formula; symmetry; system; experiment; theory; remark; result
SiSSe; Cc; -; -; MS1; -; volume 25.2 A^3/atom
Mn3FeAl4; P4/mmm; -; -; AM05; -; "near-Fermi-level density of states (DOS, window half-width ≈ 0.2 eV) 0.797 states/eV per atom; spin polarization near the Fermi level -48.19 %; highest spin magnetic moment among all atomic sites 2.018 μ_B"
wurtzite GaN; P63mc; +1% biaxial strain in the (11-20) plane; unstrained GaN (P63mc): volume = 11.52 Å³/atom (diffraction); Tersoff (force field); -; volume 11.5 A^3/atom
CsCdHgGaSe4; C2; -; -; r2SCAN+D4; -; average electron effective mass 0.24 m0
trigonal Ga₂AlBAs₄; P3m1; -; -; HSE06; -; computed VBM–CBM gap 0.58 eV
Ti2Ga; Cmcm; -; -; HISS+SOC; -; computed VBM–CBM gap 0.00 eV
monoclinic Rh₁₀SnPb; C2/m; +2% [100] uniaxial strain; -; r2SCAN; -; "unit cell dimension a 7.941 angstrom; unit-cell parameter b 7.780 angstrom; c-axis lattice parameter 6.139 angstrom; mass density 12.54 g/cm3; average distance from each atom to its closest neighbor 2.696 angstrom; shortest bond length from Rh to its first coordination sphere 2.651 angstrom"
rhombohedral CrSbF₆; R3̄; [11̄00]–[0001] shear strain: +1.5%; -; DD-r2SCANH; -; net magnetization 0.38 Bohr magnetons per atom
VHf2S3Se3; P3m1; -; -; HSE06; -; net magnetization 0.11 Bohr magnetons per atom
orthorhombic Hf₃NbNi₂; Fmm2; -; -; r2SCAN+rVV10; -; E_f -0.29 eV atom⁻¹
BaIn2; Imma; +1.5% biaxial strain in the (001) plane; -; MACE-MPA-0 (machine-learned potential); without LO-TO splitting; top zone-centre optical mode 126 cm-1
monoclinic AgAlSO₅; C2/c; -; -; r2SCAN+D3(BJ)-ATM; -; "average high-frequency dielectric constant 3.149; n_avg (long-wavelength limit, mean over directions) 1.775"
Sn3S5Se; P31m; +1.5% biaxial strain in the (0001) plane, other dimensions held; -; HSEsol; -; computed VBM–CBM gap 1.98 eV
BeGa2Te3Se; P1; -; -; PET-OMAD-S (machine-learned potential); -; volume 26.3 A^3/atom
hexagonal InScO₃; P6₃/mmc; -; -; PET-OMAD-S (machine-learned potential); without LO-TO splitting; top zone-centre optical mode 633 cm-1
tetragonal Ag₂HgGeTe₄; I4̄2m; -; -; vdW-DF; -; volume 34.9 A^3/atom
trigonal RbLiSnCl₆; P312; +1.6% biaxial strain parallel to (0001), zero out-of-plane strain; -; r2SCAN; -; "E_strained − E_unstrained 1.799 meV atom⁻¹; average in-plane stress (σxx + σyy)/2 (tensile > 0) 0.570 GPa"
tetragonal HfTiRuN₃; I4mm; in the unit cell of HfTiNbN₃; -; r2SCAN+SOC; -; near-Fermi-level density of states (DOS, window half-width ≈ 0.2 eV) 0.258 states/eV per atom
monoclinic Ta₂WCN₂; Cm; -; -; PET-MAD-S 1.6 (machine-learned potential); -; "Hill shear modulus 196.1 GPa; VRH Young's modulus 476.3 GPa; ν (Hill average) 0.214; isotropic aggregate VP 5.977 km s⁻¹; polycrystalline shear wave velocity 3.604 km s⁻¹; Debye temperature derived from elastic moduli 537.8 K"
tetragonal LaRh₂Si₂C; I4/mmm; -; -; r2SCAN+SOC; -; near-Fermi-level density of states (DOS, window half-width ≈ 0.2 eV) 0.425 states/eV per atom
tetragonal MgCu₂SnTe₄; P4̄2m; -; -; LDA; without LO-TO splitting; top zone-centre optical mode 294 cm-1
tetragonal GdOBr; P4/nmm; -; -; HSE06; -; E_f -2.14 eV atom⁻¹
trigonal BaSi₂; -; -1.5% biaxial strain parallel to (112̄0); -; SCAN+rVV10; doubtful; mean carrier speed at the Fermi energy 5.747 10⁵ m/s
orthorhombic Co₄CuAgAl₂; Cmmm; -; -; EAM (force field); doubtful: the cell and its end members may not have kept one structure; mixing energy relative to Co₂CuAl and Co₂AgAl in the I4/mmm structure 10.33 meV atom⁻¹
orthorhombic Sc₆AlN₇; Immm; -; -; LDA; -; computed VBM–CBM gap 0.00 eV
K3AuC4N4; R3c; -; -; HSE06; doubtful: the cell isn't fully relaxed; computed minimum vertical band gap 5.786 eV
WRu; P42/mmc; -; -; HSE06; -; volume 14.9 A^3/atom
wurtzite BeO; P6₃mc; +0.75% biaxial strain parallel to (112̄0); unstrained BeO (P63mc): band gap = 10.5 eV (300 K, average over anisotropy); HSE06; -; computed VBM–CBM gap 9.39 eV
corundum V2O3; R-3c; -1% biaxial strain in the (11-20) plane; unstrained V2O3 (monoclinic, antiferromagnetic insulator, C2/c): band gap = 0.75 eV (single crystal, optical conductivity); PBEsol+DMFT; -; computed VBM–CBM gap 0.00 eV
tetragonal Pd₂AuAl; P4/mmm; -; -; r2SCAN; -; "near-Fermi-level density of states (DOS, window half-width ≈ 0.2 eV) 0.289 states/eV per atom; mean carrier speed at the Fermi energy 8.410 10⁵ m/s; Hill shear modulus 48.93 GPa; VRH Young's modulus 133.7 GPa; C11 220.3 GPa; C12 130.7 GPa"
monoclinic Ba₄PtP; P2/m; +1% biaxial strain parallel to (010), zero out-of-plane strain; -; rMGGAC; -; near-Fermi-level density of states (DOS, window half-width ≈ 0.2 eV) 0.606 states/eV per atom
orthorhombic ordered Ge₀.₂₅Sn₀.₇₅; Cmme; -; -; MACE-MPA-0 (machine-learned potential); -; largest normal-mode wavenumber at the simulation cell's Brillouin-zone center 199.0 cm-1